Computed values

Formula	Symmetry	System	Theory	Remark	Result	lab value
ordered Ge₀.₇₅Si₀.₂₅O₂	C2/m, no. 12	+2.25% uniaxial strain along [100], other dimensions held	PBEsol	-	direction-averaged hole mass mh (harmonic mean) 1.355 m0; E_strained − E_unstrained 4.140 meV/atom; uniaxial tensile stress (negative in compression) 6.632 GPa	-
GeHf₅N₈	I-4, no. 82	-	PBE	-	calculated density 8.672 g/cm3; mean distance to the closest neighbouring atom 1.988 Å; lattice constant a 7.553 Å; c lattice constant 7.231 Å; ⟨dNN⟩ (Hf site, 4-fold coordination) 2.059 Å	-
CuAu₂Co	C2/m, no. 12	+2% biaxial strain in the (100) plane	LDA	-	total magnetic moment per atom 0.41 Bohr magnetons per atom	-
NiRb₂Te₂	Immm, no. 71	-	LDA	-	frequency of the lowest Γ-point optical mode (negative values denote imaginary frequencies) 43.86 cm-1	-
PbRe2O6	R-3m	+2.4% uniaxial strain along [0001]	r2SCAN	doubtful	density of states N(E) averaged over approximately EF ± 0.4 eV 0.388 states/eV per atom	-
Fe₄C	P-43m, no. 215	-	AM05	doubtful: it includes the strain energy of another functional's geometry	enthalpy of formation 0.56 eV per atom	-
ordered Mg₀.₂₅Zn₀.₇₅O	Pmm2, no. 25	+1.6% uniaxial strain along [100]	PBE+U	-	volume per atom 11.5 Å³/atom	-
cubic perovskite potassium nickel trifluoride	Pm-3m, no. 221	-1.5% biaxial strain in the (001) plane	PBE	-	volume per atom 13.1 Å³/atom	-
CuBiOTe	P4/nmm	+0.5% biaxial strain in the (001) plane	r2SCAN	-	lattice strain perpendicular to the (001) planes -0.537 %	-
ordered CdSe₀.₅Te₀.₅	P3m1, no. 156	-	PBE	doubtful: the gap is so narrow that the bands may be crossed or inverted	calculated energy gap 0.14 eV	-
CsCl-type ruthenium monosilicide	Pm-3m, no. 221	-	LDA	-	longitudinal sound speed in the polycrystalline material 7.129 km/s; transverse elastic wave velocity in the polycrystal 3.706 km/s; Debye temperature from elastic constants 537.0 K	-
FeCo9	Amm2	at 1.5 GPa	EAM (force field)	-	volume per atom 11.1 Å³/atom	-
Cd₂MgSeTe₂	P3m1, no. 156	-2.4% uniaxial strain along [1-100]	PBEsol	-	volume per atom 31.3 Å³/atom	-
TlRbH2	P4/mmm	-	vdW-DF-C09	-	C13 1.25 GPa; C33 69.21 GPa; C44 5.44 GPa; Poisson's ratio νH in the Hill approximation 0.268; longitudinal sound speed in the polycrystalline material 2.514 km/s; transverse elastic wave velocity in the polycrystal 1.416 km/s	-
AlBN₂	Pmm2, no. 25	-	LDA	-	me* 0.50 m0	-
FeAlNP	P3m1	-	PBE	not the ground state	total magnetic moment per atom 0.93 Bohr magnetons per atom	-
ordered In₀.₅Ga₀.₅As₀.₅Sb₀.₅	R3m, no. 160	+3.6% biaxial strain in the (0001) plane	r2SCAN	-	calculated energy gap 0.00 eV	-
Cr2S3	R-3	on the lattice of Cr2Se3	AM05	-	total magnetic moment per atom 0.00 Bohr magnetons per atom	-
NiCd₄Se₅	R3m, no. 160	at 2 GPa	PBE	-	density of states N(E) averaged over approximately EF ± 0.2 eV 0.242 states/eV per atom; spin polarization near EF 4.31 %; largest local spin magnetic moment μ_spin 0.615 Bohr magnetons	-
FeNi	C2/m, no. 12	+1.5% biaxial strain in the (100) plane	r2SCAN	-	total magnetic moment per atom 1.79 Bohr magnetons per atom	unstrained FeNi (alloy, Fm-3m): saturation moment per atom = 1.64 μB (magnetic induction)
GaSc₄Y₂N₇	I4mm, no. 107	-	r2SCAN	doubtful: it includes the strain energy of another functional's geometry	enthalpy of formation -1.77 eV per atom	-
Al₂CuB₆	C2/m, no. 12	-3.6% biaxial strain in the (001) plane	PBEsol	-	density of states N(E) averaged over approximately EF ± 0.2 eV 0.183 states/eV per atom; E_strained − E_unstrained 23.08 meV/atom; average of the two in-plane principal stresses (tension taken as positive) -12.81 GPa	-
tetragonal lead titanate	P4mm, no. 99	at 16 GPa	PBEsol	doubtful	me* 0.63 m0	-
Zn₂HfBa	P4/mmm, no. 123	+2% uniaxial strain along [110], other dimensions held	PBEsol	-	frequency of the lowest Γ-point optical mode (negative values denote imaginary frequencies) 61.46 cm-1	-
AlNbO4	P21/c	-	MACE-MPA-0 (machine-learned potential)	-	volume per atom 9.7 Å³/atom	-
calcium titanate (CaTiO₃)	Pm-3m, no. 221	on the lattice of SrTiO3	PBE+U	-	calculated energy gap 2.18 eV	unstrained CaTiO3 (orthorhombic perovskite, Pnma): band gap = 3.46 eV
Ti2AgCu3	P3m1	-	EAM (force field)	-	volume per atom 15.1 Å³/atom	-
Mg2YB6	Cmmm	-	revTPSS	-	density of states N(E) averaged over approximately EF ± 0.2 eV 0.188 states/eV per atom	-
ordered InP₀.₅As₀.₅	R3m, no. 160	-1.2% biaxial strain in the (0001) plane	PBE	-	lattice constant a 4.242 Å; c lattice constant 21.20 Å; calculated density 5.060 g/cm3; mean distance to the closest neighbouring atom 2.597 Å; smallest first-neighbour distance of indium 2.581 Å; longest In–X distance (X = first-shell neighbor) 2.672 Å	-
ordered GaSe₀.₇₅S₀.₂₅	P3m1, no. 156	-	HSE06	-	calculated minimum direct energy gap 1.579 eV	-
NbTaO₅	Pm, no. 6	-	LDA	doubtful	direction-averaged hole mass mh (harmonic mean) 2.047 m0	-
NiAs-type platinum monobismuthide	P6₃/mmc, no. 194	-	r2SCAN	-	density of states N(E) averaged over approximately EF ± 0.2 eV 0.441 states/eV per atom; average Fermi velocity 9.319 10⁵ m/s	-